compound  symmetry  system  experimental value  method  remark  volume [A^3/atom]
CoNi3Fe2  P2/m  -  -  HISS  doubtful: it relaxed to a cell whose proportions differ from the given one's by over 8%  11.9
TiMn2Ga  Fm-3m  +1.2% biaxial strain in the (001) plane  -  GGA-PBEsol  doubtful  12.7
GeSi5  I-4m2  at 1 GPa  -  GFN1-xTB (tight binding)  -  22.1
ScZr2Al6  P6/mmm  -  -  GGA-PBEsol  -  17.7
MgO2  Pa-3  -1% biaxial strain in the (001) plane  -  PET-OMat-S (machine-learned potential)  -  9.7
CaPdSiN  P4/nmm  -  -  r2SCAN meta-GGA  -  15.7
In3GaAl2N6  P3m1  -1.2% (0001) biaxial strain  -  r2SCAN meta-GGA  -  12.9
RuNiCuGa  F-43m  -  -  vdW-DF2  -  13.8
Cu2AlBS4  I-4  +1.6% biaxial strain in the (001) plane  -  SevenNet-0 (machine-learned potential)  -  16.6
AlTaW4  Cmmm  -  -  PET-OMAD-S (machine-learned potential)  -  15.8
HgP2  Pna2_1  -  -  PET-OMat-S+D3(BJ) (machine-learned potential)  -  22.8
NaAlSi  P-6m2  -  NaAlSi (P4/nmm): volume 21.03 Å³/atom (diffraction)  GGA-PBEsol  -  23.4
Sr2Ag3In  Cm  -  -  rev-vdW-DF2  -  26.7
Ge9C  R3m  uniaxial [0001] strain of +0.8%  -  PET-OMAD-S (machine-learned potential)  -  20.6
BeCdSeTe  Pmm2  -  -  optPBE-vdW  -  26.2
Na2ThBr5Cl  Cm  -  -  PET-OMat-S+D3(BJ) (machine-learned potential)  -  32.1
CaPdNiP2  I-4m2  uniaxial [001] strain of +1.2%  -  HSE06 hybrid DFT  -  15.4
Pt2PdSi  Fmmm  -  -  HSE06 hybrid DFT  -  14.4
RbCsMgBrCl3  I4mm  +2% (001) biaxial strain  -  PBEsol+D3(BJ)+SOC  -  29.8
ordered Hg0.5Zn0.5S  I-42d  -  -  r2SCAN+D3(BJ)-ATM  -  22.2
LuScTe2BrCl  Pmm2  -  -  HSE06+D3  -  31.9
NaMgVO4  Cmcm  -  -  PET-OMAD-S (machine-learned potential)  -  11.9
Hf2CoPdGe2  P3m1  -  -  r2SCAN+rVV10  -  16.2
NaH2I  P21/m  -  -  HSE06+D3  -  23.7